Compound & Space group & System & Functional & Computed electronic band gap [eV] & expt. \\
\hline
potassium tetrabromopalladate & P4/mmm, No. 123 & +3% uniaxial strain parallel to [001] & PBEsol0 & 3.20 & unstrained K2PdBr4 (P4/mmm): optical gap = 1.82 eV (single crystal, 8 K, optical absorption) \\